Computed values

Mn2B [I4/mcm] by DFT-PBEsol -> average volume per atom 8.6 Å³ per atom [lab value: volume = 9.29 Å³/atom (diffraction)]
Al4Ni2PtIr [I4mm] by PET-OMat-S (machine-learned potential) -> average volume per atom 13.3 Å³ per atom
PbSr5S6 [P-31m] by hybrid DFT (HSE06) -> average volume per atom 27.7 Å³ per atom
BeCaSbH [P3m1] by hybrid DFT (HSE06) -> elastic stiffness coefficient c33 86.60 GPa, elastic stiffness coefficient c44 38.01 GPa, Poisson's ratio (Hill) 0.195, longitudinal sound speed in the polycrystalline material 5.217 km s⁻¹, isotropic aggregate VS 3.212 km s⁻¹, Debye temperature (elastic) 408.2 K
CoAg [P3m1], on the lattice of CoCu by DFT-PBEsol -> avg. NN distance rNN 2.361 Å, ⟨d⟩ from the Ag site to its 12 NNs 2.542 Å
C15 Ru2Np by rVV10 (remark: doubtful) -> magnetic moment 0.85 Bohr magnetons per atom
La2YNi9 [R-3m] by DFT (r2SCAN) -> lattice parameter a 4.942 Å, c lattice constant 25.00 Å, ρ 8.432 g/cm³, avg. NN distance rNN 2.547 Å
Al2Co3Mn [P-3m1] by DFT-PBEsol -> magnetic moment 0.68 Bohr magnetons per atom
GaAl2Ru12 [I4/m] by BLYP -> density of states N(E) averaged over approximately EF ± 0.4 eV 1.189 states/eV per atom
AlIn4AgSe8 [P-42m] by DFT (r2SCAN) (remark: doubtful) -> hole effective mass (harmonic mean over directions) 1.033 m_e
RbCl [R3m] by HISS -> calculated bandgap 6.66 eV [lab value: RbCl (NaCl type, Fm-3m): band gap = 8.2 eV]
ZnAu2SiS4 [Pc] by r²SCANh -> calculated bandgap 2.77 eV